DFT results

formula  space group  system  functional  remark  calculated band gap [eV]  experiment
Ga2InBAs4  Pm  +3.6% biaxial strain in the (001) plane, other dimensions held  DFT-r2SCAN  doubtful: the gap is so narrow that the bands may be crossed or inverted  0.04  -
Hg3Cd3S4Se2  Cm, no. 8  +0.8% [100] uniaxial strain  DFT-PBE  -  0.00  -
AuSb2GaTe5  P-3m1, no. 164  [0001]–[1-100] shear strain: +4.5%  rVV10  -  0.00  -
VCrO3  R32, no. 155  (0001)-plane biaxial strain: +2%, cell clamped out of plane  DFT-PBE  -  0.00  -
ordered Ge0.5Si0.5O2  Cmmm, no. 65  at 1.5 GPa  PBE0@PBE  -  5.89  -
Ge2As2STe4  R3m, no. 160  -1% (0001) biaxial strain  SCAN  -  0.28  -
selenospinel Rh2CuSe4  -  +0.8% (001) biaxial strain  DFT-r2SCAN  -  0.00  unstrained Rh2CuSe4 (spinel, Fd-3m): band gap 0 eV (a metal, no gap)
AuRbSe  Cmcm, no. 63  [001]–[010] shear strain: +1.5%  PBE0@PBE  -  3.32  -
AlNaSSe  R3m, no. 160  -  DFT-HSE06  -  2.06  -
Zr8C3N5  C2/m  C2/m order with 46% unlike pairs  r2SCAN+rVV10  -  0.00  -
K2GeBr6  P4/mnc  on the lattice of K2SnBr6  HSE06@PBE  -  2.03  -
NbYO4  Cmmm, no. 65  at 2.5 GPa  PBE0@PBE  -  5.00  NbYO4 (C2/c) at ambient pressure: band gap 4.1 eV (powder, absorption edge and luminescence excitation)
Ag2H2OS  Pm, no. 6  -  mBJ  -  1.33  -
CaNaAsO4  Pnma, no. 62  +1.5% (001) biaxial strain  B3LYP  -  5.67  -
ordered Al0.75Ga0.25P  Cm, no. 8  +3.6% [010] uniaxial strain  HSE06@PBE  -  1.97  -
WVC2  Pmm2, no. 25  (001)-plane biaxial strain: -4.5%, cell clamped out of plane  DFT-r2SCAN  -  0.00  -